Computed values

Q: What does r2SCANh give for Ba2SrMoO6 (space group P21/c)?
A: The cell volume per atom is 16 Å³/atom.

As measured, TaAl3 (I4/mmm) has a volume of 15.75 Å³/atom (293 K, diffraction).
Task: estimate the DFT-r2SCAN result for D022 TaAl3 (space group I4/mmm).
Answer: cell volume per atom 16 Å³/atom

Task: estimate the r2SCAN+rVV10 result for La3AsS6 (space group Cmc21).
Answer: cell volume per atom 27 Å³/atom

Task: estimate the DFT-r2SCAN result for K3Ca(BO3)2 (space group C2/m).
Answer: cell volume per atom 15 Å³/atom

Task: estimate the DFT-r2SCAN result for α-NaVO2.
Answer: cell volume per atom 10 Å³/atom

Q: What does DFT-PBEsol give for La6In2O (space group Fm-3m)?
A: The cell volume per atom is 28 Å³/atom.

Q: What does DFT-r2SCAN give for Sc2AsSe (space group I41/amd)?
A: The cell volume per atom is 20 Å³/atom.

Task: estimate the optB86b-vdW result for NbMoS4 (space group P-6m2).
Answer: cell volume per atom 18 Å³/atom

Task: estimate the r2SCAN+rVV10 result for ordered GeTe0.8Se0.2 (space group I4/mmm).
Answer: cell volume per atom 25 Å³/atom

Q: What does DFT-r2SCAN give for Ti2V3C4 (space group C2/m)?
A: The cell volume per atom is 10 Å³/atom.

Task: estimate the PBE0 result for InAsO3 (space group Pnma).
Answer: cell volume per atom 12 Å³/atom

Q: What does r2SCAN+rVV10 give for ordered Mg0.5Cd0.5GeAs2 (space group I-4)?
A: The cell volume per atom is 25 Å³/atom.

Q: What does DFT-r2SCAN give for Y2SiTe (space group R-3m)?
A: The cell volume per atom is 28 Å³/atom.

Experimentally, ScPt3 (Pm-3m) has a volume of 15.45 Å³/atom (diffraction).
Q: What does revTPSS give for L12 ScPt3 (space group Pm-3m)?
A: The cell volume per atom is 15 Å³/atom.

Q: What does r2SCAN+rVV10 give for HgInPSe (space group R3m)?
A: The cell volume per atom is 27 Å³/atom.

Q: What does r2SCAN+rVV10 give for DyTiSbO6 (space group P312)?
A: The cell volume per atom is 12 Å³/atom.

Measurements on SnO2 (P42/mnm) find a volume of 11.92 Å³/atom (diffraction).
Q: What does DFT-HSE06 give for cassiterite (SnO2)?
A: The cell volume per atom is 12 Å³/atom.

Task: estimate the DFT-r2SCAN result for Ba2Ga2O5 (space group Pbca).
Answer: cell volume per atom 16 Å³/atom

Q: What does r2SCANh give for Dy2Mo3O12 (space group P-421m)?
A: The cell volume per atom is 17 Å³/atom.

When HfSiTe (P4/nmm) is measured, the volume is 21.84 Å³/atom (diffraction).
Task: estimate the r2SCAN+rVV10 result for HfSiTe (space group P4/nmm).
Answer: cell volume per atom 22 Å³/atom

Task: estimate the r2SCAN+rVV10 result for RbLi2BO3 (space group Pnma).
Answer: cell volume per atom 12 Å³/atom

Q: What does r2SCAN+D4 give for wurtzite-derived Zn3WN4?
A: The cell volume per atom is 12 Å³/atom.

When BaRhO3 (P63/mmc) is measured, the volume is 13.78 Å³/atom (diffraction).
Task: estimate the DFT-r2SCAN result for 4H-BaRhO3 (space group P63/mmc).
Answer: cell volume per atom 14 Å³/atom

Task: estimate the r2SCAN+U result for RaNiO2 (space group Cmcm).
Answer: cell volume per atom 17 Å³/atom